Calculated properties

compound & space group & case & theory & remark & highest optical phonon frequency at Γ [cm^-1] & experiment \\
\hline
cubic BaSi2 & - & (111)-plane biaxial strain: +1% & HSE & without LO-TO splitting & 361 & BaSi2 (orthorhombic, Pnma): highest zone-centre phonon = 486 cm⁻¹ (film, Raman microscopy) \\
rhombohedral HfMgN2 & R-3m & - & GGA-PBEsol & without LO-TO splitting & 649 & - \\
Ti2VMo2 & R-3m & - & GGA-PBEsol & without LO-TO splitting & 267 & - \\
orthorhombic Ag2GeTe2S & Cmc21 & - & r²SCAN & without LO-TO splitting & 314 & - \\
tetragonal Ni2ScYMg & I-4m2 & - & GGA-PBEsol & without LO-TO splitting & 340 & - \\
FeSi2 & Fm-3m & +1% biaxial strain in the (111) plane & DFT-LDA & without LO-TO splitting & 326 & - \\
tetragonal CdZn3Au2Pd6 & I4mm & - & r²SCAN & without LO-TO splitting & 215 & - \\
VMo4 & R-3m & - & PET-OMat-S (machine-learned potential) & without LO-TO splitting & 252 & - \\
rhombohedral GaBiSb2S6 & R3m & constrained to the BiInSb2S6 lattice & r2SCAN+D3(BJ) & without LO-TO splitting & 287 & - \\
cubic Pd2ZrMg & Fm-3m & - & r²SCAN & without LO-TO splitting & 261 & - \\
hexagonal CsBrF2 & P63/mmc & - & r²SCAN & without LO-TO splitting & 495 & - \\
Ba3PtO4 & I4/mmm & +0.5% biaxial strain in the (001) plane & BEEF-vdW & without LO-TO splitting & 569 & - \\
Be2PN3 & Cmc21 & +1.5% uniaxial strain along [001] & r²SCAN & without LO-TO splitting & 1020 & - \\
tetragonal InAgTe2 & I-42m & (110)-plane biaxial strain: +1% & r²SCAN & without LO-TO splitting & 207 & unstrained InAgTe2 (I-42d): highest zone-centre phonon = 168 cm⁻¹ (far-infrared reflectivity) \\
cubic AlCo3 & Fm-3m & - & HSE & doubtful: the run may have ended in a false, metastable or unconverged electronic or spin state; without LO-TO splitting & 340 & - \\
monoclinic SnGeSe4 & C2/m & - & PET-OMAD-S+D3(BJ) (machine-learned potential) & doubtful: it relaxed to a cell whose proportions differ from the given one's by over 8%; without LO-TO splitting & 251 & - \\
tetragonal PdPtHf4 & P4/mmm & - & PET-MAD-S 1.6 (machine-learned potential) & without LO-TO splitting & 165 & - \\
rhombohedral B2PSb & R3m & - & PET-OMAD-S (machine-learned potential) & without LO-TO splitting & 761 & - \\
CsRb5C2O6F2 & Pm & - & GGA-PBEsol & without LO-TO splitting & 1387 & - \\
TaRh2Zn & Pmmm & - & HSE & without LO-TO splitting & 220 & - \\
trigonal MoTa5 & P-3m1 & - & HSE & without LO-TO splitting & 203 & - \\
trigonal Cd3Mg3Se5Te & P3m1 & uniaxial strain ∥ [0001]: -2.4%, transverse dimensions constant & MACE-MPA-0 (machine-learned potential) & without LO-TO splitting & 291 & - \\
tetragonal BiBaO2I & I4mm & - & AM05 & without LO-TO splitting & 395 & - \\
cubic GaBeB & F-43m & - & vdW-DF2 & without LO-TO splitting & 389 & - \\